Q: What does DFT-PBEsol give for MoCoRh5Al in Pmmm (remark: without LO-TO splitting)?
A: The top optical phonon is 298 cm⁻¹.

Task: estimate the DFT-PBEsol result for Na2MgSnSe4 in I-4 (at 1 GPa) (remark: doubtful: it relaxed to a cell whose proportions differ from the given one's by over 8%; without LO-TO splitting).
Answer: top optical phonon 317 cm⁻¹

Task: estimate the MACE-MPA-0 (machine-learned potential) result for BeCu2SnTe4 in I-4 (uniaxial [100] strain of -2.4%, laterally clamped) (remark: without LO-TO splitting).
Answer: top optical phonon 453 cm⁻¹

Task: estimate the DFT-r2SCAN result for CoSi in Pnma (-1.2% (001) biaxial strain) (remark: without LO-TO splitting).
Answer: top optical phonon 487 cm⁻¹
In the lab, unstrained CoSi (P213) shows a highest zone-centre phonon of 420 cm⁻¹ (single crystal, infrared reflectivity).

Q: What does MACE-MPA-0 (machine-learned potential) give for Y6InSnC2 in Fm-3m (on the lattice of Y6SnGeC2) (remark: without LO-TO splitting)?
A: The top optical phonon is 464 cm⁻¹.

Q: What does PET-OMat-S (machine-learned potential) give for CdHg3Te4 in I-42m (remark: without LO-TO splitting)?
A: The top optical phonon is 136 cm⁻¹.

Q: What does DFT-PBEsol give for Sr5CaAg4Zn2 in C2/m (at 4 GPa) (remark: without LO-TO splitting)?
A: The top optical phonon is 186 cm⁻¹.

Task: estimate the r2SCAN+D3(BJ) result for Zn2Al2O5 in Ima2 (remark: without LO-TO splitting).
Answer: top optical phonon 832 cm⁻¹

Q: What does DFT-r2SCAN give for MgInZr8Au2 in I4/mmm (remark: without LO-TO splitting)?
A: The top optical phonon is 259 cm⁻¹.

Q: What does DFT-PBEsol give for Ag3AuSe2 in R32 (remark: without LO-TO splitting)?
A: The top optical phonon is 236 cm⁻¹.

Task: estimate the MACE-MPA-0 (machine-learned potential) result for ZrIrAuIn in F-43m (remark: without LO-TO splitting).
Answer: top optical phonon 144 cm⁻¹

Q: What does rVV10 give for Ta2O5 in Pmmn (using the V2O5 cell parameters) (remark: without LO-TO splitting)?
A: The top optical phonon is 1081 cm⁻¹.